Calculations on Mo2ZrHf (Fm-3m) with SCAN yield a mean Fermi velocity of 4.487 10⁵ m/s.
With DFT (PBEsol), we obtain for In2LiPd (Fm-3m) a lowest optical phonon at the zone centre (negative if imaginary) of 123.6 cm⁻¹.
Calculations on Pt5Ti (Cmmm) (using the TiRu5 cell parameters) with DFT (PBEsol) yield a lowest optical phonon at the zone centre (negative if imaginary) of 110.1 cm⁻¹.
Calculations on wurtzite-derived MoZn3N4 (-1% (001) biaxial strain) with r2SCAN0 yield a calculated smallest direct gap of 4.534 eV.
With PBEsol+DMFT, we obtain for YNi2In4 (I4/mmm) a largest lasting moment of a d shell in the paramagnet of 0.102 μB, a largest instantaneous moment of a d shell of 0.983 μB and a mass enhancement of the quasiparticles of 1.250.
With hybrid DFT (HSE06), we obtain for SnPb2Se3 (P-3m1) (remark: without LO-TO splitting) a highest zone-center phonon of 156 cm⁻¹.
With PET-OMat-S (machine-learned potential), we obtain for Al2YS3 (P-3m1) a formation energy of -0.92 eV per atom.
With vdW-DF-C09, we obtain for rock-salt CdS (Fm-3m) (+3% uniaxial strain along [001]) (remark: without LO-TO splitting) a highest zone-center phonon of 169 cm⁻¹. Measurements on CdS (F-43m) find a highest zone-centre phonon of 246 cm⁻¹ (film, 4.1 nm, 100 K, in situ resonant Raman).
With DFT (PBEsol), we obtain for L10 FeNi (P4/mmm) ([100] axis strained uniaxially by -3%) (remark: doubtful) an energy relative to the unstrained cell of 9.902 meV/atom.
Calculations on 1T-hafnium(IV) selenide (P-3m1) ([1-100] axis strained uniaxially by -0.8%) with HSE06+D3 yield a lattice constant a of 3.716 Å, a lattice constant c of 6.341 Å, a density of 7.332 g/cm³, a mean distance to the nearest neighbour of 2.653 Å, a shortest distance from Se to its first shell of neighbours of 2.653 Å and a longest distance from Se to its first shell of neighbours of 2.660 Å. When unstrained HfSe2 (CdI2 type, P-3m1) is measured, a = 3.748 Å. When unstrained HfSe2 (P-3m1) is measured, the density is 7.46 g/cm³.
Calculations on Bi2Si2O7 (C2/m) (at 6 gigapascals) with DFT (PBEsol) yield a volume of 12.9 Å³ per atom.
Calculations on MgGa2 (C2/c) with hybrid DFT (HSE06) yield a density of states within about 0.2 eV of the Fermi level of 0.356 states/eV per atom.
With DFT (PBEsol), we obtain for magnesium pyrovanadate (P-1) ([100] axis strained uniaxially by -0.8%) a volume of 12.1 Å³ per atom. As measured, unstrained Mg2V2O7 (P-1) has a volume of 12.13 Å³/atom (diffraction).
Calculations on Sr2CuInO3S (P4/nmm) with DFT (PBEsol) yield a lowest optical phonon at the zone centre (negative if imaginary) of -61.32 cm⁻¹.
Calculations on lanthanum ditelluride (C2/m) ([100] axis strained uniaxially by +0.75%) with DFT (PBEsol) yield a volume of 35.6 Å³ per atom. In experiments on unstrained LaTe2 (P4/nmm), the volume is 31.74 Å³/atom (diffraction).
With MS2, we obtain for MgLaPd2Si (I-4m2) a volume of 19.5 Å³ per atom.